When delta′-NbN in P63/mmc is calculated with DFT (PBE), the DOS within ~0.2 eV of E_F is 0.329 states/eV per atom, the mean Fermi speed is 4.168 10⁵ m/s, the polycrystalline shear modulus in the Voigt-Reuss-Hill approximation is 180.9 GPa, the Hill-averaged Young's modulus is 453.4 GPa, the energy per atom referenced to the WC-type structure is 155.7 meV atom⁻¹ and the ν_H is 0.253. In experiments on NbN (hexagonal epsilon-NbN, P63/mmc), the Poisson's ratio is 0.272 (ceramic, 300 K, ultrasonic interferometry). In experiments on NbN (hexagonal), the Young's modulus is 480 GPa. In experiments on NbN (phase not stated), the shear modulus is 156 GPa (isotropic average).

When Fe3Ni5Pt2 in C2/m, no. 12 is calculated with DFT (PBEsol), the DOS within ~0.2 eV of E_F is 1.138 states/eV per atom, the spin polarisation near the Fermi level is -66.61 % and the highest spin moment of any atom is 2.794 μ_B.

When CNZr3 in R3c, no. 161 ((10-10) in-plane biaxial strain of +2%) is calculated with DFT (LDA), the DOS within ~0.2 eV of E_F is 0.747 states/eV per atom, the ΔE vs. the undeformed cell is 12.13 meV atom⁻¹ and the mean in-plane stress σ_∥ (positive = tensile) is 6.731 GPa.

When CoNi3B2 in Fmm2 is calculated with DFT (PBEsol), the DOS within ~0.2 eV of E_F is 0.729 states/eV per atom, the spin polarisation near the Fermi level is -15.68 % and the highest spin moment of any atom is 0.689 μ_B.